Task: estimate the LDA result for a sheet of BiSbS3 (+1.6% biaxial strain in its plane) (remark: without LO-TO splitting).
Answer: maximum zone-center phonon frequency (no LO-TO splitting) 271 cm^-1

Q: What does PBEsol give for wurtzite aluminum antimonide?
A: The lowest Γ-point phonon frequency excluding acoustic modes (imaginary reported as negative) is 44.31 cm^-1.

Task: estimate the GLLB-SC result for LiBO2 (space group P21/c) (-0.5% biaxial strain in the (001) plane) (remark: doubtful).
Answer: orientationally averaged effective hole mass (harmonic average) 2.143 m_0

Q: What does rigid-ion Morse (force field) give for reidite (zirconium silicate) (space group No. 88) ((100)-plane biaxial strain: -2%)?
A: The elastic strain energy is 12.99 meV/atom and the average in-plane stress (tensile positive) is -10.91 GPa.

Q: What does PBE give for alpha-lithium oxide?
A: The lowest Γ-point phonon frequency excluding acoustic modes (imaginary reported as negative) is 427.4 cm^-1.

Q: What does LDA give for SnFe3Ge2 (space group P-6m2) (spins ferromagnetic)?
A: The DOS within ~0.4 eV of E_F is 0.835 states/eV per atom, the spin polarisation near the Fermi level is -34.62 % and the maximum atom-resolved spin moment is 1.706 μB.

Q: What does HSE06@PBE give for low quartz (silica) (under uniaxial strain of +2.25% in the [0001] direction, other dimensions fixed)?
A: The calculated lowest direct bandgap is 7.901 eV.
In the lab, unstrained SiO2 (P42/mnm) shows an optical gap of 8.75 eV (single crystal, 290 K, optical absorption threshold).

Task: estimate the PBE result for Na2Pb6BiSbO12 (space group R-3).
Answer: electron effective mass m* 2.49 m_0

Q: What does PBE+U give for Ti2ZrPb3O9 (space group No. 65) (remark: doubtful)?
A: The electron effective mass m* is 0.76 m_0.

Q: What does LDA give for a 2D slab of PbGeCTe (-1% equibiaxial in-plane strain) (remark: doubtful)?
A: The DOS within ~0.2 eV of E_F is 0.200 states/eV per atom.

Q: What does PBEsol give for Cu3S2Se (space group No. 187) (-1.2% axial strain in the [0001] direction)?
A: The V/N is 17 Å^3/atom.

Q: What does RPBE give for ZrNbTa2Si2 (space group Amm2) (at 6 GPa)?
A: The DOS within ~0.2 eV of E_F is 0.685 states/eV per atom.